1. Au2 In1 Sn1 (I-4m2, #119): TM volume per atom 20.2 Å^3/atom
2. Ba1 La1 O5 V2 (P4/mmm, #123): MACE-MPA-0 (machine-learned potential) volume per atom 14.3 Å^3/atom
3. C5H3ClN2O2 (P1, #1), at 6 GPa: vdW-DF3-opt1 volume per atom 9.0 Å^3/atom [experimental value: C5H3ClN2O2 (P1) at ambient pressure: volume = 11.50 Å³/atom (100 K, diffraction)]
4. WVSi4 (P4/nmm): r2SCAN+SOC volume per atom 13.0 Å^3/atom
5. NiRh3Zr8 (P422): DFT-HSE06 volume per atom 19.4 Å^3/atom
6. wurtzite cadmium selenide, -1.5% uniaxial strain along [11-20]: DFT-r2SCAN volume per atom 28.7 Å^3/atom [experimental value: unstrained CdSe (P63mc): volume = 28.05 Å³/atom (diffraction)]
7. BaNiZnBr6 (P312): DFT-PBEsol volume per atom 29.4 Å^3/atom
8. B1 Ga1 P2 (R3m, #160), +0.5% biaxial strain in the (10-10) plane: DFT-PBEsol volume per atom 15.7 Å^3/atom
9. Al2 B1 (P-3m1, #164): DFT (LDA) volume per atom 12.3 Å^3/atom
10. Ru1 Ti4 (I4/m, #87): DFT-PBEsol volume per atom 15.5 Å^3/atom
11. As3 Ga7 P2 Sb2 (R3m, #160): DFT-HSE06 volume per atom 23.8 Å^3/atom
12. Au1 Cu2 In3 Ni3 Pd3 (P-1, #2): SevenNet-0 (machine-learned potential) (remark: doubtful: it relaxed to a cell whose proportions differ from the given one's by over 8%) volume per atom 15.1 Å^3/atom
13. Hf1 Ni2 Zr3 (P4mm, #99): DFT (LDA) volume per atom 17.2 Å^3/atom
14. Cu1 S3 Sr1 Y1 (Cmcm, #63): PET-OMAD-S (machine-learned potential) volume per atom 20.9 Å^3/atom
15. B2 PdCu (Pm-3m, #221), -0.5% biaxial strain in the (111) plane: DFT-PBEsol volume per atom 12.9 Å^3/atom [experimental value: unstrained PdCu (Pm-3m): volume = 13.34 Å³/atom (diffraction)]
16. Al4 In1 P1 Sb4 (I-4, #82): optB86b-vdW volume per atom 28.5 Å^3/atom
17. Hf1 K2 O6 Ru1 (Fm-3m, #225): DFT-PBEsol (remark: doubtful) volume per atom 12.5 Å^3/atom
18. Cd1 Pb2 S3 (P-3m1, #164): DFT-PBEsol volume per atom 23.6 Å^3/atom
19. zinc silicon arsenide (R3m, #160), at 1.5 GPa: DFT-PBEsol volume per atom 21.1 Å^3/atom
20. O8 Sr6 Zr1 (Fm-3m, #225), +4.5% uniaxial strain along [111]: rigid-ion Morse (force field) volume per atom 18.1 Å^3/atom
21. Cl6 Cs1 V1 (C2/m, #12): DFT-r2SCAN volume per atom 31.0 Å^3/atom
22. Br6 I1 Na1 (R-3, #148): DFT-r2SCAN volume per atom 33.3 Å^3/atom
23. Ge2 Mo1 Ti1 (Imm2, #44): DFT-HSE06 volume per atom 15.1 Å^3/atom
24. Ga4Al2PSb5 (P3m1): TPSSh volume per atom 27.5 Å^3/atom
25. Mg2 Sc2 Zn1 (I4/mmm, #139): DFT-r2SCAN volume per atom 21.2 Å^3/atom
26. magnesium telluride (P4_2/mnm, #136): DFT-HSE06 volume per atom 35.2 Å^3/atom [experimental value: MgTe (P63mc): volume = 32.42 Å³/atom (diffraction)]
27. SrTaP2O8 (C2/m): DFT-r2SCAN volume per atom 13.6 Å^3/atom
28. Cu1 F1 Se1 Sr1 (P4/nmm, #129), +1% uniaxial strain along [110]: DFT-r2SCAN volume per atom 18.2 Å^3/atom [experimental value: unstrained Cu1 F1 Se1 Sr1 (P4/nmm): volume = 18.25 Å³/atom (diffraction)]
29. Al2 Au1 Ni3 Ti2 (P-4m2, #115): r2SCAN+rVV10 volume per atom 13.4 Å^3/atom
30. MgAs2O6 (P-31m), -2.4% uniaxial strain along [11-20]: SevenNet-l3i5 (machine-learned potential) volume per atom 10.4 Å^3/atom
31. Mn1 Ta2 W3 (R-3m, #166): DFT-HSE06 (remark: doubtful) volume per atom 16.7 Å^3/atom
32. Mg2KInS4 (I-42m): DFT-PBEsol volume per atom 24.6 Å^3/atom